DFT results

Task: estimate the HSE06@PBE result for In4GaAlP6 [Pm] (-3% uniaxial strain along [100]).
Answer: computed band gap Eg 1.50 eV

Task: estimate the GGA-PBE result for YCo3AlSi [P6/mmm].
Answer: calculated density 6.243 g cm⁻³, mean nearest-neighbour distance 2.424 angstrom, a 5.241 angstrom and c lattice constant 7.175 angstrom

Q: What does LAK give for TaNbN [Cm] (+1.6% biaxial strain in the (001) plane, other dimensions held)?
A: The electronic density of states near the Fermi level (within about 0.2 eV) is 0.345 states/eV per atom.

Q: What does PET-MAD-S 1.6 (machine-learned potential) give for Li2AuSn [F-43m] (remark: without LO-TO splitting)?
A: The maximum zone-center phonon frequency (no LO-TO splitting) is 342 1/cm.

Q: What does GGA-PBEsol give for Ir2Pd [I4/mmm] (-0.8% biaxial strain in the (001) plane)?
A: The a is 2.699 angstrom, the c lattice constant is 11.65 angstrom, the calculated density is 19.21 g cm⁻³, the mean nearest-neighbour distance is 2.659 angstrom, the d_min(Pd–first shell) is 2.699 angstrom and the maximum distance from Pd to its first-shell neighbors is 2.765 angstrom.

Task: estimate the GGA-PBEsol result for HfTiV2Si4 [Pm] (+3% shear strain between [100] and [010]).
Answer: mean nearest-neighbour distance 2.441 angstrom, d_min(Ti–first shell) 2.559 angstrom and maximum distance from Ti to its first-shell neighbors 2.800 angstrom

Q: What does PBE+rVV10L give for PbSnO2 [Cmc2_1]?
A: The computed lowest direct bandgap is 1.607 eV.

Q: What does PW91 give for AlGa3O6 [Cm]?
A: The average electron effective mass is 0.26 m_0.

Task: estimate the rVV10 result for W3ReSe8 [P-6m2] (at 1.5 GPa).
Answer: net magnetization 0.04 μ_B/atom

Task: estimate the PET-OMat-S (machine-learned potential) result for ZrTi4V2N7 [R3m] (+2% biaxial strain in the (0001) plane).
Answer: average volume per atom 9.9 Å³ per atom

Task: estimate the GGA-PBE result for Pt2NiCu3 [P-3m1] (-1% biaxial strain in the (0001) plane).
Answer: average volume per atom 13.2 Å³ per atom

Task: estimate the GGA-PBE result for HfSi5N8 [Pm].
Answer: hole effective mass (harmonic mean over directions) 1.203 m_0

Task: estimate the GFN1-xTB (tight binding) result for SnSi11 [Cm] (remark: doubtful).
Answer: average electron effective mass 0.41 m_0

Q: What does GGA-PBE give for YGaAlN3 [Cm] (+3% uniaxial strain along [100], other dimensions held)?
A: The E(ε) − E(0) is 8.474 meV/atom and the uniaxial tensile stress (negative in compression) is 6.986 GPa.

Q: What does GGA-PBEsol give for Cd3PAs [P-6m2]?
A: The formation energy per atom is 0.04 eV atom⁻¹.

Task: estimate the GGA-PBEsol result for beta-GaSe [P63/mmc] (+2.4% biaxial strain in the (0001) plane, other dimensions held).
Answer: computed lowest direct bandgap 0.319 eV
Measurements on unstrained GaSe (P63/mmc) find a smallest direct gap of 1.97 eV (powder, diffuse reflectance).

Q: What does HSE06@PBE give for InGaN2 [R3m]?
A: The computed band gap Eg is 1.17 eV.
In experiments on In0.5Ga0.5N (alloy, wurtzite, P63mc), the band gap is 1.75 eV (film, 295 K, optical absorption).

Task: estimate the r²SCAN result for WMo3N4 [C2/m].
Answer: electronic density of states near the Fermi level (within about 0.2 eV) 0.409 states/eV per atom

Q: What does GGA-PBE give for MgY2GeS6 [P-6m2] (at 2 GPa)?
A: The average volume per atom is 23.0 Å³ per atom.

Q: What does AM05 give for SnV4Ge5 [I-4]?
A: The electronic density of states near the Fermi level (within about 0.2 eV) is 0.917 states/eV per atom.

Task: estimate the GGA-PBEsol result for Pb2ZrGeO6 [Amm2].
Answer: average volume per atom 13.5 Å³ per atom

Q: What does LAK give for hexagonal-diamond germanium [P6_3/mmc] (+3.6% biaxial strain in the (0001) plane, other dimensions held)?
A: The E(ε) − E(0) is 29.95 meV/atom and the mean in-plane normal stress in the tension-positive convention is 5.003 GPa.

Q: What does GGA-PBE give for Cd3Mg2Se4Te [Cm]?
A: The computed band gap Eg is 1.04 eV.

Task: estimate the HSE result for Nb3VO8 [Cmmm] (+2.4% uniaxial strain along [001]).
Answer: net magnetization 0.33 μ_B/atom